DFT results

[rigid-ion Morse (force field)] forsterite (Mg2SiO4) [Pnma], -1.6% uniaxial strain along [100]: mean atomic volume = 10 A^3/atom [expt.: unstrained Mg2SiO4 (Pnma): volume = 10.34 Å³/atom (diffraction)]
[PBEsol] GaAlAs2 [Cm], -1% biaxial strain in the (001) plane: mean atomic volume = 23 A^3/atom
[PBE] TiWC [P3m1]: mean atomic volume = 13 A^3/atom
[PBEsol] Sc2Al2C2Ge [R3m]: mean atomic volume = 16 A^3/atom
[PET-OMat-S (machine-learned potential)] TiFe3Co2 [Cmmm]: mean atomic volume = 12 A^3/atom
[LDA] α-Ti [P63/mmc]: mean atomic volume = 16 A^3/atom [expt.: volume = 17.66 Å³/atom (diffraction)]
[SevenNet-0 (machine-learned potential)] AgBi2S3Br [P21/m], -2.4% uniaxial strain along [100]: mean atomic volume = 25 A^3/atom
[PBE] Fe2Ni [Cmmm]: mean atomic volume = 11 A^3/atom